DFT results

| formula | symmetry | case | functional | remark | result | expt. |
|---|---|---|---|---|---|---|
| HfNbNO3 (100) surface | P21, #4 | 9.9 Å thin film | PBE0@PBE | - | electron affinity 3.45 eV | - |
| HfZrSn2Se8 | C2/m, #12 | - | PET-OMAD-S (machine-learned potential) | - | volume 25.7 Å³ per atom | - |
| wurtzite GaP (11-20) surface | P63mc, #186 | 5.8 Å thin film | DFT (PBEsol) | - | electron affinity 4.63 eV | GaP (cubic, F-43m): electron affinity 4 eV |
| NiSi | Pmmn | - | SevenNet-0 (machine-learned potential) | doubtful: it relaxed to a cell whose proportions differ from the given one's by over 8% | volume 11.7 Å³ per atom | NiSi (Pnma): volume 12.10 Å³/atom (diffraction) |
| CuCl | P42/ncm, #138 | 2D slab, 4 ML | PBE+D3(BJ) | - | mean distance to the nearest neighbour 2.165 Å; height between the outermost atoms 20.60 Å; mean spacing of the layers 5.739 Å | - |
| ordered W0.5Mo0.5Te2 | P21/m, #11 | neutral tungsten vacancy (VW), cell size N_atoms = 24 | r2SCAN meta-GGA | - | density of states within about 0.4 eV of the Fermi level 0.436 states/eV per atom | - |
| InGaAl2N4 | Pm | - | HSE06@PBE | - | calculated widest gap near the Fermi level 3.063 eV; calculated gap between filled and empty levels 3.063 eV | - |
| ordered CdS0.5Se0.5 | P4/mmm, #123 | - | DFT (PBEsol) | - | energy of formation -0.49 eV per atom | - |
| ordered In0.25Ga0.75Se | P21/m, #11 | neutral indium vacancy (VIn), cell size N_atoms = 32 | HSE06 hybrid DFT | - | calculated gap between filled and empty levels 0.000 eV | - |
| ordered As2S1.5Se1.5 | Cm, #8 | - | PBE+D3(BJ) | - | volume 21.7 Å³ per atom | - |
| AlTaO4 | Pbcn | neutral Ta-on-Al antisite, 48-atom cell | r2SCAN meta-GGA | - | calculated widest gap near the Fermi level 2.997 eV; calculated gap between filled and empty levels 0.358 eV | - |
| zinc-blende InP | F-43m | Cd substituting for In, 1 in 16 | DFT (PBE) | doubtful | substitution energy 0.90 eV | - |
| InGaSbAs (11-20) surface | R3m, #160 | 4.3 Å thin film | PBE+D3(BJ) | doubtful: it includes the strain energy of another functional's geometry | surface energy 0.55 J/m² | - |
| CdPdO2 | Pmna | - | DFT-LDA | - | mean electron mass 0.53 electron masses | - |
| rutile-type CaBr2 | P42/mnm, #136 | neutral copper interstitial (Cu_i), cell size N_atoms = 24 | r2SCAN meta-GGA | - | calculated widest gap near the Fermi level 1.459 eV; calculated gap between filled and empty levels 0.574 eV | - |
| In5AlN6 | P3m1, #156 | neutral nitrogen vacancy (VN) (site 4 of 6), supercell size: 36 atoms, reference: pure elements | DFT (PBE) | - | defect formation energy 1.92 eV | - |